sodium telluride [Fm-3m, No. 225] (-2% strain applied along the [001] axis) was studied in r2SCAN meta-GGA, where its average volume per atom equals 32 Å3/atom. Experiment gives unstrained Na2Te (Fm-3m) a volume of 32.42 Å³/atom (diffraction). AgMgP [F-43m, No. 216] was studied in PET-OMAD-S (machine-learned potential), where its formation energy from the elements equals -0.2 eV per atom.